Computed values

With GFN1-xTB (tight binding), we obtain for wurtzite InP a bulk modulus of 68 GPa. In the lab, InP (F-43m) shows a bulk modulus of 71 GPa (from measured elastic constants).